Calculated properties

| formula | symmetry | case | functional | remark | atomic volume [Å³ per atom] | expt. |
|---|---|---|---|---|---|---|
| ordered Cd0.4Zn0.6S0.4Te0.6 | #160 | under 0.5 GPa pressure | MACE-MPA-0 (machine-learned potential) | - | 28.3 | - |
| Pb2AlNbO6 | Fm-3m | - | MS-B86bl | - | 12.3 | - |
| Sr2CaAl | #99 | - | PBEsol+D3(BJ) | - | 35.7 | - |
| ordered Mg0.5Cd0.5S | #12 | - | PET-OMat-S (machine-learned potential) | - | 24.9 | - |
| Ba2Zn2AsSbF2 | #99 | [100] axis strained uniaxially by -0.5% | DFT-r2SCAN | - | 22.8 | - |
| KAgO2 | #63 | - | MACE-MPA-0 (machine-learned potential) | - | 20.4 | - |
| Ti3Mo3RhCu | R3 | - | PET-MAD-S 1.6 (machine-learned potential) | - | 14.9 | - |
| K3NbSeTe3 | #160 | - | PET-OMat-S (machine-learned potential) | - | 39.2 | - |
| BaHfP2O8 | P-3m1 | - | DFT-r2SCAN | - | 14.9 | - |
| Mn3Fe2 | #123 | - | DFT-r2SCAN | doubtful: it relaxed to a cell whose proportions differ from the given one's by over 8% | 13.4 | - |
| LaScNiCu | #38 | - | DFT-PBEsol | - | 19.7 | - |
| TiRh5 | #65 | [001] axis strained uniaxially by +2% | PET-MAD-S 1.6 (machine-learned potential) | - | 14.1 | - |
| AuGeAs | #156 | - | DFT-PBEsol | - | 18.7 | - |
| ordered PbS0.8Se0.2 | #139 | - | DFT-r2SCAN | - | 27.2 | - |
| AuCu2VSe4 | #111 | - | mBEEF | - | 23.2 | - |
| BaLa2HfO6 | #146 | - | SevenNet-0 (machine-learned potential) | - | 17.3 | - |
| chalcopyrite CdGeP2 | I-42d | -0.5% biaxial strain in the (001) plane | SCAN+rVV10 | - | 22.1 | unstrained CdGeP2 (I-42d): volume 22.15 Å³/atom (diffraction) |
| KTlSr2Br6 | #146 | - | DFT-HSE06 | - | 39.7 | - |
| Nb3WS8 | R3m | - | r2SCAN+D3(BJ) | - | 19.0 | - |
| SiGe | P3m1 | at 6 GPa | DFT (LDA) | - | 19.7 | - |
| In2Ge2ScGaTe6 | #5 | - | PET-MAD-S 1.6 (machine-learned potential) | - | 28.6 | - |
| Zr2CoNi | P21/m | at 8 GPa | PET-OMAD-S (machine-learned potential) | - | 15.1 | - |
| Sn2GeSi5 | P3m1 | +1.6% biaxial strain in the (0001) plane | GFN1-xTB (tight binding) | - | 25.3 | - |
| InBiTa2O8 | #2 | under biaxial strain of -1.6% in the (001) plane | MACE-MPA-0 (machine-learned potential) | - | 12.9 | - |